{"compound": "ordered KSrZr0.375Ti0.625RuO6", "space_group": "R3m", "method": "DFT (r2SCAN)", "shear modulus [GPa]": 104, "Young's modulus [GPa]": 260}
{"compound": "Li2Zn6FeGaO14C2", "space_group": "Pc", "method": "r2SCAN+U", "shear modulus [GPa]": 34, "Young's modulus [GPa]": 94}
{"compound": "Fe3Ga", "space_group": "Pm-3n", "method": "DFT (r2SCAN)", "shear modulus [GPa]": 48, "Young's modulus [GPa]": 130}
{"compound": "Nb4SiC2", "space_group": "Cmcm", "method": "DFT (r2SCAN)", "shear modulus [GPa]": 120, "Young's modulus [GPa]": 308}
{"compound": "CaGeO3 perovskite", "space_group": "Pnma", "method": "DFT (r2SCAN)", "shear modulus [GPa]": 116, "Young's modulus [GPa]": 292, "measured": "shear modulus 109.5 GPa (ultrasonic interferometry with synchrotron X-rays)"}
{"compound": "ordered Ga0.5Al0.5N", "space_group": "P3m1", "method": "DFT (r2SCAN)", "shear modulus [GPa]": 122, "Young's modulus [GPa]": 306}
{"compound": "AlNi12O26", "space_group": "R-3", "method": "DFT (r2SCAN)", "shear modulus [GPa]": 42, "Young's modulus [GPa]": 105}
{"compound": "Co6Mg2C", "space_group": "Fm-3m", "method": "DFT (PBEsol)", "shear modulus [GPa]": 63, "Young's modulus [GPa]": 171}
{"compound": "Pb2AsI", "space_group": "R-3m", "method": "r2SCAN+rVV10", "shear modulus [GPa]": 21, "Young's modulus [GPa]": 54}
{"compound": "BeMnCaP2", "space_group": "P3m1", "method": "DFT (r2SCAN)", "shear modulus [GPa]": 48, "Young's modulus [GPa]": 118}
{"compound": "Ni6Zn2Li8O15", "space_group": "I4/mmm", "method": "DFT (r2SCAN)", "shear modulus [GPa]": 92.6, "Young's modulus [GPa]": 230}
{"compound": "Au2CrV4Nb", "space_group": "P-4m2", "method": "DFT (r2SCAN)", "shear modulus [GPa]": 81, "Young's modulus [GPa]": 207}
{"compound": "Au4Pt2La3", "space_group": "P-62m", "method": "DFT (r2SCAN)", "shear modulus [GPa]": 29, "Young's modulus [GPa]": 79}
{"compound": "ordered CdTe0.25Se0.75", "space_group": "P-4m2", "method": "r2SCAN+rVV10", "shear modulus [GPa]": 14, "Young's modulus [GPa]": 39}
{"compound": "Au2Bi2YEuCeCaO12", "space_group": "P1", "method": "DFT (r2SCAN)", "shear modulus [GPa]": 38, "Young's modulus [GPa]": 102}
{"compound": "Pd3Fe2", "space_group": "Cmcm", "method": "DFT (r2SCAN)", "shear modulus [GPa]": 43, "Young's modulus [GPa]": 120}
{"compound": "MoMnN2", "space_group": "R3m", "method": "DFT (r2SCAN)", "shear modulus [GPa]": 127, "Young's modulus [GPa]": 327}
{"compound": "Ba3Mg4Cd2Bi6", "space_group": "C2/m", "method": "DFT (r2SCAN)", "shear modulus [GPa]": 22, "Young's modulus [GPa]": 55}
{"compound": "Tc3SnCu3CaO12", "space_group": "R-3", "method": "r2SCAN+U", "shear modulus [GPa]": 98, "Young's modulus [GPa]": 257}
{"compound": "Ir2Sc", "space_group": "P6_3/mmc", "method": "DFT (r2SCAN)", "shear modulus [GPa]": 82, "Young's modulus [GPa]": 221}
{"compound": "CrCuO4", "space_group": "Cmcm", "method": "r2SCAN+U", "shear modulus [GPa]": 41, "Young's modulus [GPa]": 106}
{"compound": "Co3Mn2Si", "space_group": "Cmmm", "method": "DFT (r2SCAN)", "shear modulus [GPa]": 123, "Young's modulus [GPa]": 310}
{"compound": "Ni4MnMg", "space_group": "F-43m", "method": "DFT (r2SCAN)", "shear modulus [GPa]": 77, "Young's modulus [GPa]": 198}
{"compound": "Mn2Hf3MoN3", "space_group": "Cmme", "method": "DFT (r2SCAN)", "shear modulus [GPa]": 133, "Young's modulus [GPa]": 320}